CsPbBr$_{2}$I [#47] was studied in HSE06@PBE, where its calculated smallest direct gap equals 3.298 eV. Within HSE06@PBE, Cs2PbSnBr6 [P4/mmm] (on the lattice of Cs2PbSnI6) is found to have a calculated smallest direct gap of 2.320 eV. Within GW (G0W0@PBEsol), InAlN$_{2}$ [#156] is found to have a calculated smallest direct gap of 1.933 eV. In experiments on Al0.5In0.5N (alloy, wurtzite, P63mc), the optical gap is 2.56 eV (film, sputtered on sapphire, degenerate n-type 10^20-10^21 cm-3, Burstein-Moss shifted). Within DFT-LDA, In$_{4}$Se$_{3}$S [#156] is found to have a calculated smallest direct gap of 0.237 eV. Within r2SCAN meta-GGA, SnGeSi$_{2}$O$_{8}$ [#1] (+0.75% uniaxial strain parallel to [001]) is found to have a calculated smallest direct gap of 4.141 eV. Within DFT-LDA, In$_{2}$GaP$_{2}$As [#156] is found to have a calculated smallest direct gap of 0.199 eV. Sr3ReH7 [P63/mmc] (+3% uniaxial strain along [0001], other dimensions held) was studied in DFT (PBEsol), where its calculated smallest direct gap equals 0.911 eV. BaPb2Zr3O9 [Amm2] (+3% uniaxial strain along [100]) was studied in HSE06@PBE, where its calculated smallest direct gap equals 4.370 eV. Within HSE06@PBE, Al$_{3}$GaO$_{6}$ [#148] (-2% (0001) biaxial strain) is found to have a calculated smallest direct gap of 7.070 eV. Measurements on Al3GaO6 (alloy, R-3c) find a band gap of 7.88 eV (film, XPS energy-loss onset). GeBi$_{4}$Te$_{7}$ [#164] (-1.5% (0001) biaxial strain) was studied in DFT (PBE), where its calculated smallest direct gap equals 0.539 eV. In experiments on unstrained GeBi4Te7 (P-3m1), the band gap is 0.22 eV (0 K). Mg$_{2}$Pb [#225] was studied in r²SCAN+D3(BJ), where its calculated smallest direct gap equals 0.860 eV. Within DFT (PBEsol), Ga$_{3}$B$_{3}$N$_{5}$As [#8] (+1.6% uniaxial strain parallel to [100]) is found to have a calculated smallest direct gap of 0.467 eV. Within HSE06 hybrid DFT, rocksalt NaI (at 2 gigapascals) is found to have a calculated smallest direct gap of 4.997 eV. Experimentally, NaI (Fm-3m) at ambient pressure has a band gap of 5.9 eV. CdZnGa4O8 [F-43m] (-1.2% uniaxial strain along [110]) was studied in HSE06@PBE, where its calculated smallest direct gap equals 3.576 eV. K5NaS3 [P-62m] (on the lattice of K5NaSe3) was studied in HSE03, where its calculated smallest direct gap equals 1.860 eV. LuTaO$_{4}$ [#115] was studied in LAK, where its calculated smallest direct gap equals 3.305 eV. Within PBE+D3(BJ), 1T-HfS2 [P-3m1] (+2.4% biaxial strain in the (0001) plane) is found to have a calculated smallest direct gap of 1.713 eV. Rb$_{3}$Na$_{2}$Br$_{5}$ [#139] was studied in HSE06 hybrid DFT, where its calculated smallest direct gap equals 4.958 eV. Within HSE06 hybrid DFT, a 2D sheet of WSTe is found to have a calculated smallest direct gap of 2.226 eV. cubic perovskite BaZrO$_{3}$ (+1% uniaxial strain parallel to [111]) was studied in PW91, where its calculated smallest direct gap equals 3.392 eV. When unstrained BaZrO3 (cubic perovskite, Pm-3m) is measured, the smallest direct gap is 5.3 eV (Gamma-Gamma). Y$_{2}$O$_{3}$ [#167] (-1.6% (11$\bar{2}$0) biaxial strain) was studied in WC, where its calculated smallest direct gap equals 4.438 eV. Experimentally, unstrained Y2O3 (cubic, Ia-3) has a band gap of 5.6 eV. CuAu-ordered AlInAs$_{2}$ [#115] (biaxially strained by +2.4% in the (001) plane, cell otherwise fixed) was studied in HSE06@PBE, where its calculated smallest direct gap equals 1.091 eV. Sr$_{3}$O$_{2}$Se [#164] (with the lattice vectors of Sr$_{3}$O$_{2}$S) was studied in HSE06@PBE, where its calculated smallest direct gap equals 3.091 eV. LaSnAlTiO$_{6}$ [#216] was studied in DFT-LDA, where its calculated smallest direct gap equals 2.114 eV.